DFT results

PBE predicts that HgCdSeTe [Pmm2] (remark: without LO-TO splitting) has a highest Γ-point phonon frequency of 157 cm-1. GFN1-xTB (tight binding) gives TaNbW2S8 [P1] ((100) biaxial strain, ε_∥ = -3%, ε_⊥ = 0) a theoretical energy band gap of 0.00 eV. GW (G₀W₀@PBE) predicts that hexagonal cesium magnesium trichloride [P6_3/mmc] (-3.6% (0001) biaxial strain) has a theoretical direct band gap of 7.872 eV. Experimentally, unstrained CsMgCl3 (P63/mmc) has a band gap of 8.5 eV. PBEsol gives TaWCN [P31m] an atomic volume of 10.5 Å^3/atom. LDA predicts that GeScSbTe4 [I-4m2] ([001] axis strained by +1.5%, remaining dimensions unchanged) has a strain energy of 2.293 meV/atom and a σ_uniaxial (tensile > 0) of 1.583 GPa. PBE gives FeCoF4 [Cmmm] (remark: doubtful; without LO-TO splitting) a highest Γ-point phonon frequency of 436 cm-1. r2SCAN gives Sn2CO6 [C2] a compression modulus of 31 GPa. HSE06 predicts that cubic germanium monotelluride (remark: doubtful: the step to a band edge, which was taken from another method's bands, may not hold here) has a theoretical energy band gap of 0.31 eV. In the lab, GeTe (distorted rock salt, R3m) shows a band gap of 0.6 eV. PBE predicts that NiVTe4 [P2_1/m] (uniaxial strain ε = -2.4% along [010]) has an average DOS within approximately ±0.4 eV of the Fermi level of 0.548 states/eV per atom. r²SCAN+D3(BJ) gives Si5C7 [Cm] (+1% (010) biaxial strain) an average DOS within approximately ±0.4 eV of the Fermi level of 0.089 states/eV per atom. PBE predicts that InAl4P3As2 [R3m] (+2.4% biaxial strain in the (0001) plane) has a theoretical direct band gap of 1.478 eV. MACE-MPA-0 (machine-learned potential) predicts that Li4BaSe2I2 [P4/mmm] has an atomic volume of 30.8 Å^3/atom. r2SCAN predicts that manganese(II) selenide [P6_3/mmc] (remark: not the ground state; doubtful: it relaxed to a cell whose proportions differ from the given one's by over 8%) has a maximum site-projected spin moment of 4.498 μB. PET-OMAD-S (machine-learned potential) predicts that w-boron nitride (uniaxial strain ε = -2% along [11-20]) has a strain energy of 6.433 meV/atom and a σ_uniaxial (tensile > 0) of -17.70 GPa. r²SCAN+rVV10 predicts that GaBAsSb [R3m] has an a-axis length of 3.298 Å, a lattice constant c of 25.05 Å, a density of 5.851 g/cc and an average nearest-neighbour interatomic distance of 2.251 Å. r²SCAN+D3(BJ) predicts that NbGe2Sb [P3m1] (in the unit cell of VGe2Sb) has an average nearest-neighbour interatomic distance of 2.633 Å and a mean first-shell distance ⟨R⟩ for the Nb site of 2.712 Å.